First-principles data

Sr6Y2Al4O15 (space group C2, #5) was studied in r2SCAN, where its bulk modulus K equals 103 GPa. Within r2SCAN+rVV10, wurtzite-derived Mg2SbN3 (space group Cmc21, #36) is found to have a mean atomic volume of 13.4 Å^3/atom. CuGeO3 (space group Pbcm, #57) was studied in r2SCAN+U, where its total magnetic moment per atom equals 0.00 μB per atom. a Zn2Ga2Al2As4SeS(01-18) slab (space group P3m1, #156) was studied in r2SCAN, where its surface energy γ equals 0.68 J/m2. Within r2SCAN, Mg3NiU2Ru3SbO20 (space group Cmm2, #35) (remark: the magnetic order is undecided) is found to have a maximum magnetic moment on an individual atom of 1.49 Bohr magnetons and a saturation magnetization of 0.03 T. Within r2SCAN, a Ca3La12Ni5N15(103) slab (space group P2, #3) is found to have an electron work function of 2.34 eV. FeCo2B (space group Pnma, #62) was studied in r2SCAN with spin-orbit coupling, self-consistent, where its MCA constant K from self-consistent r2SCAN calculations equals 0.59 MJ/m³ and its MAE per magnetic atom (r2SCAN, self-consistent) equals 0.047 meV. Within r2SCAN, B2 VMn is found to have a mean atomic volume of 13.2 Å^3/atom. When VMn (Pm-3m) is measured, the volume is 12.19 Å³/atom (diffraction).